Calculated properties

With B1WC, we obtain for Sr2Zn2Sb2O (P6_3/mmc) a theoretical largest spacing between adjacent energy levels near the Fermi level of 1.336 eV and a theoretical E_gap (HOMO-LUMO) of 1.336 eV.
With AK13, we obtain for Ge substituting for P (site 2 of 2) in GaAl5N4P2 (Cm) (1 in 8) a theoretical largest spacing between adjacent energy levels near the Fermi level of 0.263 eV and a theoretical E_gap (HOMO-LUMO) of 0.263 eV.
Calculations on Sc substituting for Cr in Ba2CrNbO6 (Fm-3m) (1 in 4) with HSE06 hybrid DFT (remark: not the ground state) yield a theoretical largest spacing between adjacent energy levels near the Fermi level of 3.578 eV, a theoretical E_gap (HOMO-LUMO) of 3.578 eV, a net μ_spin per cell of 9 Bohr magnetons and a max. atomic spin moment ms of 2.613 Bohr magnetons.
Calculations on a F-for-O substitution (site 3 of 4) in Be2La2O5 (C2/c) (substituted fraction x = 1/20) with HSE06 hybrid DFT yield a theoretical largest spacing between adjacent energy levels near the Fermi level of 5.439 eV and a theoretical E_gap (HOMO-LUMO) of 0.000 eV.
Calculations on P substituting for N in KCN (Pmmn) (1 in 8) with DFT-LDA yield a theoretical largest spacing between adjacent energy levels near the Fermi level of 3.216 eV and a theoretical E_gap (HOMO-LUMO) of 3.216 eV.
With r2SCAN meta-GGA, we obtain for Ba substituting for Ac in Li2AcBS4 (I-42m) (1 in 4) a theoretical largest spacing between adjacent energy levels near the Fermi level of 2.475 eV and a theoretical E_gap (HOMO-LUMO) of 0.000 eV.
With r²SCAN+rVV10, we obtain for a Sn-for-Si substitution in Ge11Si (C2) (substituted fraction x = 1/4) a theoretical largest spacing between adjacent energy levels near the Fermi level of 0.410 eV and a theoretical E_gap (HOMO-LUMO) of 0.410 eV.
Calculations on neutral Ge on the Ag site in CaAg2GeF8 (Cmmm) (24-site supercell) with DFT (PBEsol) yield a theoretical largest spacing between adjacent energy levels near the Fermi level of 1.170 eV and a theoretical E_gap (HOMO-LUMO) of 0.000 eV.
Calculations on a S-for-O substitution (site 1 of 4) in La3GaO6 (Cmc2_1) (substituted fraction x = 1/24) with r²SCAN+rVV10 yield a theoretical largest spacing between adjacent energy levels near the Fermi level of 4.138 eV and a theoretical E_gap (HOMO-LUMO) of 4.138 eV.
Calculations on Si substituting for Tl in Cs2NaTlF6 (Fm-3m) (1 in 4) with HSE06 hybrid DFT yield a theoretical largest spacing between adjacent energy levels near the Fermi level of 5.140 eV and a theoretical E_gap (HOMO-LUMO) of 0.000 eV.
Calculations on a neutral Te self-interstitial in ordered CdS0.2Te0.8 (I-4m2) (30-site supercell) with DFT (PBEsol) yield a theoretical largest spacing between adjacent energy levels near the Fermi level of 0.397 eV and a theoretical E_gap (HOMO-LUMO) of 0.397 eV.
When undoped Sr3Ti2O7 (I4/mmm) is measured, the band gap is 3.44 eV (powder, 295 K, diffuse reflectance). Calculations on Ag substituting for Sr (12-fold site) in Ruddlesden–Popper Sr3Ti2O7 (I4/mmm) (1 in 6) with HSE06 hybrid DFT yield a theoretical largest spacing between adjacent energy levels near the Fermi level of 2.008 eV, a theoretical E_gap (HOMO-LUMO) of 0.543 eV, a net μ_spin per cell of 1 Bohr magnetons and a max. atomic spin moment ms of 0.576 Bohr magnetons.
As measured, undoped Hg2TeBr3 (P21/c) has a band gap of 2.03 eV (optical absorption edge). With r2SCAN meta-GGA, we obtain for neutral interstitial Li in Hg2TeBr3 (P2_1/c) (24-site supercell) a theoretical largest spacing between adjacent energy levels near the Fermi level of 1.222 eV and a theoretical E_gap (HOMO-LUMO) of 0.632 eV.
Calculations on Na5MoNO4 (Cmcm) with HSE06 hybrid DFT yield a theoretical largest spacing between adjacent energy levels near the Fermi level of 4.161 eV and a theoretical E_gap (HOMO-LUMO) of 4.161 eV.
With r2SCAN meta-GGA, we obtain for neutral interstitial Li in Ga5AlNP5 (Pm) (24-site supercell) a theoretical largest spacing between adjacent energy levels near the Fermi level of 0.462 eV and a theoretical E_gap (HOMO-LUMO) of 0.000 eV.
Experimentally, LaSe2 (P21/c) has a band gap of 1.06 eV (film, optical transmission). With HSE06 hybrid DFT, we obtain for a neutral F interstitial in LaSe2 (C2/m) (24-atom cell) a theoretical largest spacing between adjacent energy levels near the Fermi level of 2.046 eV and a theoretical E_gap (HOMO-LUMO) of 0.000 eV.